Formula & Symmetry & Case & Functional & Remark & Result & expt. \\
\hline
CdP$_{2}$O$_{6}$ (cadmium metaphosphate) & C2/c & - & DFT (PBEsol) & - & theoretical smallest direct gap 4.109 eV & - \\
TaW2Re & F-43m & - & RPBE & - & mean Fermi velocity 4.956 10⁵ m/s & - \\
CoMnBe$_{2}$ & Fm$\bar{3}$m & - & DFT (PBEsol) & - & density of states within about 0.2 eV of the Fermi level 0.404 states/eV per atom; mean Fermi velocity 4.554 10⁵ m/s; spin polarisation near the Fermi level -26.80 %; largest spin moment on one atom 2.602 μB & - \\
Ti$_{3}$SrBa$_{2}$O$_{9}$ & Amm2 & - & AM05 & doubtful: it includes the strain energy of another functional's geometry & formation energy -3.12 eV per atom & - \\
ordered MgS$_{0.5}$Se$_{0.25}$Te$_{0.25}$ & P3m1 & - & PET-OMat-S (machine-learned potential) & - & volume 26.6 Å³ per atom & - \\
MnLa$_{2}$Ba$_{2}$O$_{6}$ & I4/mmm & -1.5% uniaxial deformation along [110] & PW91 & - & largest spin moment on one atom 3.588 μB & - \\
fluorite-type tin dioxide & - & - & r2SCAN meta-GGA & doubtful & volume 10.8 Å³ per atom & SnO2 (P42/mnm): volume 11.92 Å³/atom (diffraction) \\
Pt3P2Se2 & I213 & - & DFT (PBE) & - & theoretical band gap 0.00 eV & - \\
MnS2 & Fd-3m & spins ferromagnetic & HSE06 hybrid DFT & - & largest spin moment on one atom 3.332 μB & MnS2 (pyrite, Pa-3): ordered moment 5 μB (for Mn) \\
SnRb$_{2}$O$_{2}$ & P2$_{1}$2$_{1}$2$_{1}$ & - & DFT (PBE) & - & volume 25.9 Å³ per atom & volume 24.10 Å³/atom (diffraction) \\
SnZnTa$_{2}$ & Pmmm & (001) in-plane biaxial strain of -0.8% & DFT (PBE) & without LO-TO splitting & highest zone-center phonon frequency 198 cm⁻¹ & - \\
Li2TaNbO6 & Fm-3m & at 7.5 GPa & HSE06@PBE & - & theoretical band gap 3.91 eV & - \\
HfPbO$_{2}$S & P4/mmm & under 3 GPa pressure & HSE06@PBE & - & theoretical band gap 2.04 eV & - \\
Mn$_{2}$As (dimanganese arsenide) & P$\bar{6}$2m & - & LAK & - & density of states within about 0.2 eV of the Fermi level 0.416 states/eV per atom; spin polarisation near the Fermi level 17.86 %; largest spin moment on one atom 3.548 μB & Mn2As (tetragonal, P4/nmm): ordered moment 3.7 μB (powder, for Mn, Mn(I) site, neutron diffraction) \\
PtZn2 & Fm-3m & - & PET-MAD-S 1.6 (machine-learned potential) & - & formation energy -0.42 eV per atom & - \\
Co$_{3}$MoSi$_{8}$ & Cmmm & - & SevenNet-0 (machine-learned potential) & doubtful: it relaxed to a cell whose proportions differ from the given one's by over 8% & shear modulus (Hill average) 20.12 GPa; Young's modulus (Hill average) 58.09 GPa & - \\
TaMoP2Cl2 & P-6m2 & - & PET-OMAD-S (machine-learned potential) & doubtful: it includes the strain energy of another functional's geometry & formation energy -0.49 eV per atom & - \\
ZnSnO$_{2}$ & P4/nmm & - & rev-vdW-DF2 & - & hole mass (harmonic mean over directions) 0.679 m_e & - \\
AgLiCl$_{2}$ & Pmn2$_{1}$ & - & SevenNet-0 (machine-learned potential) & - & volume 24.5 Å³ per atom & - \\
B31 nickel monosilicide & - & under 8 GPa pressure & DFT (PBEsol) & - & lattice constant a 5.051 Å; lattice constant b 3.312 Å; lattice constant c 5.426 Å; density 6.349 g/cm³; mean distance to the nearest neighbour 2.244 Å; shortest distance from Ni to its first shell of neighbours 2.244 Å & NiSi (B31 (MnP type), Pnma) at ambient pressure: density 5.86 g/cm³; NiSi (Pnma): a = 5.15, b = 3.35, c = 5.6 Å (powder, X-ray diffraction, on the paper's own axes) \\
ordered Sc$_{0.5}$In$_{0.5}$N & R$\bar{3}$m & - & DFT (PBE) & - & elastic constant C13 87.15 GPa; elastic constant C33 352.4 GPa; elastic constant C44 93.37 GPa; Poisson's ratio (Hill average) 0.243; longitudinal speed of sound in a polycrystal 7.176 km/s; transverse speed of sound in a polycrystal 4.180 km/s & - \\
ordered Sn$_{0.25}$Ge$_{0.75}$S & C2/m & - & PBE0 & - & theoretical band gap 0.19 eV & Sn0.25Ge0.75S (Pnma): band gap 1.4 eV (nanostructure, diffuse reflectance) \\
MoTe2 & - & sheet & HSE06@PBE & - & ionization potential 4.93 eV & - \\
PtZrSe$_{2}$Te$_{2}$ & - & isolated sheet, ε$_{biax}$ = -1.5% in plane & WC & doubtful & ionization potential 4.64 eV & - \\